Simulation summary

hcp Hf [P63/mmc]
functional: DFT-PBE
cell volume per atom: 22.6 Å³/atom
experiment: volume 22.35 Å³/atom (diffraction)

MnTe₂Zn [R3m, #160]
functional: DFT-PBEsol
remark: not the ground state
cell volume per atom: 29.7 Å³/atom

Nb₃Zn [Pmm2, #25]
functional: vdW-DF-cx
cell volume per atom: 16.9 Å³/atom

gray selenium (Se), -1.6% biaxial strain in the (10-10) plane
functional: PBE+D3(BJ)
cell volume per atom: 24.0 Å³/atom
experiment: unstrained Se (P3121): volume 27.26 Å³/atom (diffraction)

LiO₄Sn₃ [Cmmm, #65], at 20 GPa
functional: PET-OMat-S (machine-learned potential)
cell volume per atom: 12.3 Å³/atom

Ge₂MgSc [Amm2, #38], -0.8% biaxial strain in the (001) plane
functional: PET-OMAD-S (machine-learned potential)
cell volume per atom: 18.6 Å³/atom

HfO₆Sr₂Ti [P4/mmm, #123]
functional: PET-OMAD-S (machine-learned potential)
cell volume per atom: 12.8 Å³/atom

ZrSnSSe3 [P3m1], +1% biaxial strain in the (0001) plane
functional: PBE+D3(BJ)
cell volume per atom: 24.8 Å³/atom

CuAu-ordered GaInSb₂
functional: DFT (LDA)
cell volume per atom: 30.7 Å³/atom

F₂GaH [P4/mmm, #123]
functional: DFT-PBE
cell volume per atom: 12.8 Å³/atom

Pd₃Rb₂S₄ [Fddd, #70]
functional: rev-vdW-DF2
cell volume per atom: 24.6 Å³/atom

AgLiTa2S6 [Cmmm], at 3 GPa
functional: rev-vdW-DF2
cell volume per atom: 19.4 Å³/atom